DFT results

LuScMn2Ru2Ge4 (C222, orthorhombic) / GGA-PBEsol / average volume per atom 16.2 Å³/atom
Er2Ir3Ga (R-3m, rhombohedral) / HSE / electronic density of states near the Fermi level (within about 0.4 eV) 0.465 states/eV per atom / spin polarisation of the electronic states near the Fermi level 1.23 % / maximum site-projected spin moment 3.035 μB
ZrTiTe2 (P-6m2), 2 + 2 superlattice / PBEsol+DMFT / largest screened d-shell local moment in the paramagnetic phase 0.149 μB / max. d-shell μ_inst 1.712 μB / mass enhancement m*/m 1.196
phi-AgIn2 (I4/mcm, tetragonal) / DFT-LDA / electronic density of states near the Fermi level (within about 0.4 eV) 0.406 states/eV per atom
Zr2Sn2S5Se2Te (P3m1), 4 + 4 superlattice / BEEF-vdW / electronic density of states near the Fermi level (within about 0.4 eV) 0.186 states/eV per atom
gallium vanadate (P2/c, monoclinic) / mBJ / theoretical E_gap 2.21 eV
ScRh2NiC (P4/mmm) / OFR2 (remark: doubtful: it includes the strain energy of another functional's geometry) / formation enthalpy -0.43 eV per atom
cerium disulfide (Fm-3m, cubic) / LAK / average volume per atom 24.3 Å³/atom; vs experimental value: CeS2 (Pnma): volume 22.42 Å³/atom (diffraction)
Eu2HFCl2 (P-4m2), 1 + 1 superlattice / HSE / maximum site-projected spin moment 6.720 μB
LuNiAl2 (Cmcm, orthorhombic) / SG4 / electronic density of states near the Fermi level (within about 0.4 eV) 0.423 states/eV per atom
Ti2Ta2C3 (C2/m, monoclinic) / PET-OMAD-S (machine-learned potential) / isotropic shear modulus μ (Hill approximation) 135.4 GPa / E_VRH 337.5 GPa / ω_max(Γ) of the simulation cell 707.9 1/cm / isotropic Poisson ratio (VRH) 0.246 / longitudinal sound velocity v_l (polycrystalline) 6.345 km s⁻¹ / isotropic aggregate V_S 3.683 km s⁻¹
fluorite-type platinum dialuminide (Fm-3m, cubic) / SevenNet-l3i5 (machine-learned potential) / bulk modulus 129 GPa
LaLuK2F8 (P4/mmm, tetragonal), superlattice, 2/2 stacking / GGA-PBEsol / average volume per atom 15.7 Å³/atom
TaNbCSe2, nanosheet, parallel bilayer, Se-on-Nb stacking / rev-vdW-DF2 / interlayer binding energy of the bilayer 0.395 J m⁻²
ScTi3P2 (I4mm, tetragonal) / DFT-LDA / electronic density of states near the Fermi level (within about 0.4 eV) 0.790 states/eV per atom
MgCdTe2 (P-3m1, trigonal), superlattice, 1/1 stacking / SG4 / average volume per atom 26.4 Å³/atom
CaIrPtSiGe (Pmm2, orthorhombic), superlattice, 1/1 stacking / r²SCAN / formation enthalpy -0.91 eV per atom
CdPbAsP (I212121, orthorhombic), superlattice, 1/1 stacking / PET-MAD-S 1.6 (machine-learned potential) / Debye characteristic temperature from elastic data 201.1 K
ScNiZn (Imma) / WC (remark: doubtful: it includes the strain energy of another functional's geometry) / formation enthalpy -0.47 eV per atom
FrCsPtH2 (I4mm, tetragonal), superlattice, 1/1 stacking / HSE / average volume per atom 27.7 Å³/atom
CdHgS2 (P4/nmm, tetragonal), superlattice, 2/2 stacking / AM05 / theoretical E_gap 0.00 eV
InSb2Te4, sheet, two layers, parallel, Te over Te / r2SCAN+D3(BJ) / cell parameter a 4.285 angstrom / avg. NN distance r_NN 3.026 angstrom / thickness between the outermost atoms 25.87 angstrom / center-to-center interlayer distance 14.87 angstrom
cubic Laves phase TiCr2 / PBEsol+DMFT / largest screened d-shell local moment in the paramagnetic phase 0.102 μB / max. d-shell μ_inst 1.992 μB / mass enhancement m*/m 1.225
KZrO3 (C2/m, monoclinic) / HSE / formation enthalpy -2.58 eV per atom